DFT results

When manganese aluminum [Pm-3m] is calculated with GGA-PBE, the density of states within about 0.2 eV of the Fermi level is 0.998 states/eV per atom, the mean Fermi velocity is 2.642 10⁵ m/s, the spin polarisation near the Fermi level is -81.96 % and the largest spin moment on one atom is 1.834 μB. In the lab, MnAl (τ, P4/mmm) shows an ordered moment of 1.94 μB (for Mn).
When ZrNb3O8 [C222] is calculated with GGA-PBEsol, the density of states within about 0.4 eV of the Fermi level is 0.380 states/eV per atom.
We ran GGA-PBEsol on zinc telluride [P6<sub>3</sub>mc] (uniaxially strained by +1.5% along [11-20]) and found that its mean transverse strain is -0.425 %.
We ran PET-OMat-S (machine-learned potential) on Co9Ag [Amm2] and found that its volume is 12 Å³/atom.
We ran GGA-PBEsol on LaAu [Cmcm] (at 1 GPa) and found that its volume is 26 Å³/atom.
When InGaScAlO<sub>6</sub> [Cm] (under an applied pressure of 7.5 GPa) is calculated with HSE, the calculated smallest direct gap is 4.735 eV.
When TaNb<sub>2</sub>VO<sub>10</sub> [Pm] is calculated with WC (remark: doubtful: it includes the strain energy of another functional's geometry), the formation energy is -2.6 eV/atom.
We ran GGA-PBEsol on Hf<sub>2</sub>Au [I4/mmm] (in the unit cell of Hf<sub>2</sub>Cu) (remark: without LO-TO splitting) and found that its highest zone-center phonon frequency is 193 cm-1.
We ran GGA-PBE on TeO2 [P43212] and found that its volume is 16 Å³/atom. Measurements on it find a volume of 14.70 Å³/atom (diffraction).
When TaWS<sub>2</sub>Se<sub>2</sub> [P-6m2] (ε = +1.6% along [11-20], all other strain components zero) is calculated with PBE+D3(BJ), the density of states within about 0.2 eV of the Fermi level is 0.432 states/eV per atom.
When CdMg3SeTe3 [P4/mmm] is calculated with PET-OMat-S (machine-learned potential), the lowest optical phonon at the zone centre (negative if imaginary) is -75.30 cm⁻¹.
We ran PBE+D3(BJ) on an isolated sheet of dibismuth triselenide and found that its electron affinity is 5.2 eV.